First-principles data

Compound  Symmetry  Theory  Result  measured
SiAs4Se8  P-4  r2SCAN+rVV10  theoretical density 4.44 g/cm^3; decomposition energy ΔEd (compound minus competing phases) 40 meV per atom; cohesive energy Ec 3.16 eV atom⁻¹  -
Ni6Si2B  P-62m  DFT-r2SCAN  V/N 10.0 Å3/atom  volume = 10.38 Å³/atom (diffraction)